Task: estimate the r²SCAN result for Ca$_3$MnS$_4$ (R-3m, No. 166).
Answer: volume 21.6 Å³/atom

Task: estimate the r²SCAN result for MgAl$_2$SiN$_4$ (Pc, No. 7).
Answer: volume 10.5 Å³/atom

Task: estimate the r²SCAN+rVV10 result for K$_5$Te$_3$ (I4/m, No. 87).
Answer: volume 37.0 Å³/atom
When it is measured, the volume is 37.56 Å³/atom (diffraction).

Q: What does r²SCAN give for AuReO$_4$ (I4$_1$/a, No. 88)?
A: The volume is 14.1 Å³/atom.